Simulation summary

- monoclinic C4 Sc5 Ta1 (C2/m, monoclinic): r²SCAN+rVV10 elongation of the crystal's equilibrium form 1.05, flatness of the equilibrium crystal habit 1.16, percentage of total facet area from the dominant form in the equilibrium morphology 51 %, average surface energy of the equilibrium crystal shape 1.468 J m⁻², E_f of a 5 nm nanoparticle -0.502 eV atom⁻¹, ECS sphericity 0.84
- Th2Ge (I4/mcm): DFT (r2SCAN) volume 28.0 Å^3/atom
- hexagonal Al1 N2 Zr4 (P63/mmc, hexagonal), (0001) surface: DFT (r2SCAN) work function φ 4.30 eV
- wurtzite-stannite Cu2CdGeS4 (Pmn21): DD-r²SCANH with spin-orbit coupling DD-r2SCANH minimum direct gap minus fundamental gap 0.00 eV
- monoclinic Ge1 Ni4 Si3 (P21/m, monoclinic): DFT (r2SCAN) density ρ 6.64 g/cc, formation energy with respect to competing phases 23 meV per atom, cohesive energy per atom 4.97 eV atom⁻¹, DOS at the Fermi level 0.26 per eV per atom
- Cd4ZnSe5 (R3m): r²SCAN+rVV10 density ρ 5.56 g/cc, formation energy with respect to competing phases 17 meV per atom, cohesive energy per atom 2.77 eV atom⁻¹
- hexagonal Al3 Hf2 Ta2 (P6/mmm, hexagonal), (10-13) surface: DFT (r2SCAN) surface energy per unit area 2.40 J m⁻²
- orthorhombic Ag1 Ca1 Sb1 (Pnma, orthorhombic), (013) surface: DFT (r2SCAN) surface energy per unit area 0.70 J m⁻²
- triclinic S1 Sc1 Se1 (P-1, triclinic): DFT (r2SCAN) bulk modulus B 57 GPa
- hexagonal Al1 B2 (P6/mmm, hexagonal): r²SCAN+rVV10 E_surf for the lowest-energy termination of the most easily formed face 1.32 J m⁻²
- orthorhombic Al1 Ti4 (Imma, orthorhombic), (100) surface: DFT-PBEsol surface energy per unit area 2.07 J m⁻²
- trigonal O6 Pd1 Sr1 Te1 (P312, trigonal), vacant Pd site: r²SCAN, against HSE06's band edges donor transition level below the conduction band minimum 2.29 eV, acceptor ionization energy ΔE_A from the valence band edge 2.02 eV, ionisation energy of the defect's deepest level with respect to the closer band edge 1.40 eV
- tetragonal Ba1 O6 Sr1 Ti2 (I4mm, tetragonal): the study of doping limits (r²SCAN, against HSE06's band edges) CBM energy minus n-type Fermi-level pinning energy -1.10 eV, p-type pinning level E_pin − E_VBM 0.97 eV, lower of the n-type and p-type doping limits -1.10 eV
- monoclinic Cd1 Cu16 Ge8 Hg7 S32 (Cm, monoclinic): r²SCANh calculated energy band gap 1.11 eV
- Ag3InSb2 (Cmcm): r²SCAN+rVV10 volume 23.1 Å^3/atom
- Rb3NaNb4(PO4)8 (P1): hybrid DFT (HSE06) density ρ 2.97 g/cc, formation energy with respect to competing phases 9 meV per atom
- rhombohedral C2 F6 O6 S2 Zn1 (R-3, rhombohedral): the RPA on parting layers (on PBEsol's orbitals, with r²SCAN+rVV10's spacing and relaxation) exfoliation energy in the random phase approximation 4.1 meV/Å²
- orthorhombic Fe4 Ge2 Y1 (Pnnm, orthorhombic): r²SCAN+rVV10 maximum local magnetic moment 2.69 μB, net magnetization 1.09 T, absolute DOS spin polarization at E_F 14 %, lowest energy among non-FM spin configurations, referenced to FM 19 meV per magnetic atom; vs experimental value: ordered moment 0.63 μB (polycrystal, for Fe, 1.5 K, neutron powder diffraction)
- rhombohedral B15 Ga1 Ni8 O48 Sn8 (R3, rhombohedral): r²SCAN+U volume 9.6 Å^3/atom
- PbZn11Ti24O60 (Imm2), gap: HSE06: the Bethe-Salpeter equation (on r²SCAN's bands) BSE binding energy of the lowest singlet exciton 0.874 eV, ΔE_ST 78.0 meV
- tetragonal As4 Cd1 In2 Sn1 (I-42m, tetragonal), substitutional Ta impurity at the Sn site: a hydrogen-like model (on r²SCAN's band mass) (remark: a hydrogen-like estimate) deepest defect level from the nearest band edge (HSE06) 0.00 eV, HSE06 tantalum donor ionization energy 0.00 eV
- Li2FeW2O8 (P-1): r²SCAN+rVV10 density ρ 6.97 g/cc, formation energy with respect to competing phases -8 meV per atom, cohesive energy per atom 5.96 eV atom⁻¹
- orthorhombic Ac1 O3 V1 (Imma, orthorhombic): r²SCAN+U maximum local magnetic moment 1.50 μB, net magnetization 0.00 T, lowest energy among non-FM spin configurations, referenced to FM -31.6 meV per magnetic atom
- rhombohedral La1 O2 Rb1 (R-3m, rhombohedral): DFT (r2SCAN) modulus of rigidity (G) 37 GPa, Young's modulus 94 GPa
- huntite-type TbGa3(BO3)4: hybrid DFT (HSE06) (remark: 4f moments left out) net magnetic moment μ 0.00 μB/atom
- hexagonal Ge1 N1 Sc2 (P63/mmc, hexagonal), (10-11) surface: DFT (r2SCAN) surface energy per unit area 1.50 J m⁻²
- tetragonal Hf1 Pd6 Ta1 (P4/mmm, tetragonal), (113) surface: DFT (r2SCAN) work function φ 4.50 eV
- monoclinic O5 Sc2 Sr2 (C2/m, monoclinic): r²SCAN (on a learned potential's structures, which DFT didn't relax again where its forces were small, with any size correction from that potential's own relaxations) 3D O vacancy migration barrier 1.34 eV
- Ba3Bi2O8 (R-3m): DFT (r2SCAN) modulus of rigidity (G) 21 GPa, Young's modulus 56 GPa
- BiScO3 (C2/c): DFT (r2SCAN) net magnetic moment μ 0.00 μB/atom
- triclinic Cd7 Hg8 Ru1 Se8 Te8 (P1, triclinic): r²SCAN+rVV10 maximum local magnetic moment 2.46 μB, net magnetization 0.00 T, lowest energy among non-FM spin configurations, referenced to FM -9 meV per magnetic atom
- tetragonal Ac1 Ir2 Zn4 (P42/mnm, tetragonal), (221) surface: DFT (r2SCAN) surface energy per unit area 1.27 J m⁻²